monoclinic IrSnSe [P21/c] by HSE -> calculated widest gap near the Fermi level 0.917 eV, calculated gap between filled and empty levels 0.917 eV
Mg2Cd3S3Te2 [Cm], As substituting for S (site 2 of 3), 1 in 9 by HSE -> calculated widest gap near the Fermi level 1.438 eV, calculated gap between filled and empty levels 0.000 eV
hexagonal Sr4OCl6 (strontium oxychloride) [P63mc], Pb-on-Sr substitution (Pb_{Sr}) (10-fold site), 1/16 substitution by LDA -> calculated widest gap near the Fermi level 3.864 eV, calculated gap between filled and empty levels 3.864 eV
orthorhombic Hf2GeSiO8 [Cmmm], neutral O self-interstitial (O_{i}), 24-atom supercell by LC-ωPBE -> calculated widest gap near the Fermi level 9.656 eV, calculated gap between filled and empty levels 9.656 eV
stannite Cu2ZnGeTe4, Ta-on-Ge substitution (Ta_{Ge}), 1/4 substitution by HSE (remark: doubtful: a missing or small moment may come from starting with too little spin, or none) -> calculated widest gap near the Fermi level 0.427 eV, calculated gap between filled and empty levels 0.000 eV, net spin moment of the cell 0.000 μB, largest spin moment on one atom 0.000 μB
β-arsenic tritelluride [R-3m], Ag-on-As substitution (Ag_{As}), 1/14 substitution by mBEEF -> calculated widest gap near the Fermi level 0.460 eV, calculated gap between filled and empty levels 0.000 eV; vs experiment: undoped As2Te3 (C2/m): band gap 1.0 eV (298 K)
Cd5ZnO6 [C2/m] by r²SCAN -> calculated widest gap near the Fermi level 0.203 eV, calculated gap between filled and empty levels 0.203 eV; vs experiment: Cd5ZnO6 (alloy, Fm-3m): optical gap 2.88 eV (film, optical absorption)
chalcopyrite CuBSe2 [I-42d] by HSE -> calculated widest gap near the Fermi level 2.422 eV, calculated gap between filled and empty levels 2.422 eV
monoclinic BiSAt [P21/m], neutral interstitial Cu atom (Cu_{i}), 24-atom supercell by mTASK -> calculated widest gap near the Fermi level 1.696 eV, calculated gap between filled and empty levels 0.000 eV
MgSc2SnN4 [Pmm2], Hf substituting for Sc (site 1 of 2), 1 in 8 by AM05 -> calculated widest gap near the Fermi level 0.551 eV, calculated gap between filled and empty levels 0.000 eV
monoclinic La3Y2ScO9 [Cm] by GGA-PBEsol -> calculated widest gap near the Fermi level 3.715 eV, calculated gap between filled and empty levels 3.715 eV
Ti3GeO8 [P2] by vdW-DF3-opt2 -> calculated widest gap near the Fermi level 2.188 eV, calculated gap between filled and empty levels 2.188 eV
KTe3O6F [R-3], Rb substituting for K, 1 in 4 by r²SCAN -> calculated widest gap near the Fermi level 3.684 eV, calculated gap between filled and empty levels 3.684 eV
ZrMo2O8 [P-3m1], Pd substituting for Mo, 25% Pd by HSE03 -> calculated widest gap near the Fermi level 1.855 eV, calculated gap between filled and empty levels 1.855 eV
α-PbO2-type germania, Co-on-Ge substitution (Co_{Ge}), 1/8 substitution by HSE (remark: doubtful: the run may have ended in a false, metastable or unconverged electronic or spin state) -> calculated widest gap near the Fermi level 1.238 eV, calculated gap between filled and empty levels 0.911 eV, net spin moment of the cell 3 μB, largest spin moment on one atom 2.572 μB; vs experiment: undoped GeO2 (rutile, P42/mnm): band gap 4.68 eV (10 K, optical absorption)
monoclinic Sr2CoZnO2Se2 [Cm] by r²SCANh -> calculated widest gap near the Fermi level 2.582 eV, calculated gap between filled and empty levels 2.582 eV, largest spin moment on one atom 2.382 μB
CrOCl, N substituting for O in a sheet, 12.5% N by r²SCAN -> calculated widest gap near the Fermi level 1.165 eV, calculated gap between filled and empty levels 0.248 eV
Ga2Te5 [I4/m], Be substituting for Te (4-fold site), 1 in 20 by GGA-PBEsol -> calculated widest gap near the Fermi level 0.619 eV, calculated gap between filled and empty levels 0.619 eV; vs experiment: Ga2Te5 (I4/m): smallest direct gap 1.36 eV (film, optical absorption corrected for scattering)
monoclinic Pb3Cd2S5 [C2/m] by GGA-PBEsol -> calculated widest gap near the Fermi level 0.787 eV, calculated gap between filled and empty levels 0.787 eV
rhombohedral La6IrO12 [R-3], neutral O vacancy (V_{O}) (next to 4 La), 38-atom supercell by HSE (remark: doubtful) -> calculated widest gap near the Fermi level 1.744 eV
orthorhombic Al4PAs2Sb [Amm2], neutral Al antisite on the As site (Al_{As}), 32-atom supercell by TASK -> calculated widest gap near the Fermi level 0.370 eV, calculated gap between filled and empty levels 0.199 eV
monoclinic PbSnSSe [P21/m] by HSE -> calculated widest gap near the Fermi level 0.831 eV, calculated gap between filled and empty levels 0.831 eV
thortveitite (scandium disilicate) [C2/m] by HSE -> calculated widest gap near the Fermi level 6.365 eV, calculated gap between filled and empty levels 6.365 eV
Sn6SiO8 [I-4m2], Tl substituting for Sn, 1 in 12 by HSE -> calculated widest gap near the Fermi level 1.725 eV, calculated gap between filled and empty levels 0.000 eV
CuFeI4 [C2], Cd substituting for Fe, 1 in 6 by LDA -> calculated widest gap near the Fermi level 0.377 eV, calculated gap between filled and empty levels 0.000 eV
BeZn3S4 [P-43m], Ga substituting for Zn, 1 in 12 by SCAN0 -> calculated widest gap near the Fermi level 2.632 eV, calculated gap between filled and empty levels 1.578 eV, net spin moment of the cell 0.992 μB, largest spin moment on one atom 0.343 μB
orthorhombic NaHgPO4 [Cmcm] by B3LYP -> calculated widest gap near the Fermi level 3.626 eV, calculated gap between filled and empty levels 3.626 eV
Ruddlesden–Popper Sr3Ti2O7 [I4/mmm], Bi substituting for Ti, 1 in 8 by AM05 -> calculated widest gap near the Fermi level 1.202 eV, calculated gap between filled and empty levels 0.000 eV; vs experiment: undoped Sr3Ti2O7 (I4/mmm): band gap 3.44 eV (powder, 295 K, diffuse reflectance)
monoclinic BaPbZr2O6 [Cm], Cl-on-O substitution (Cl_{O}) (site 2 of 4), 1/24 substitution by GGA-PBEsol -> calculated widest gap near the Fermi level 3.350 eV, calculated gap between filled and empty levels 0.000 eV
orthorhombic Cd2OS [Pnma] by HSE -> calculated widest gap near the Fermi level 1.151 eV, calculated gap between filled and empty levels 1.151 eV
scheelite-type calcium tungsten oxide, Mn-on-W substitution (Mn_{W}), with 12.5% manganese by HSE -> calculated widest gap near the Fermi level 2.254 eV, calculated gap between filled and empty levels 2.254 eV, net spin moment of the cell 1 μB, largest spin moment on one atom 0.879 μB
orthorhombic Li2FeBr4 [Cmmm], In-on-Fe substitution (In_{Fe}), 1/4 substitution by r²SCAN -> calculated widest gap near the Fermi level 1.251 eV, calculated gap between filled and empty levels 0.045 eV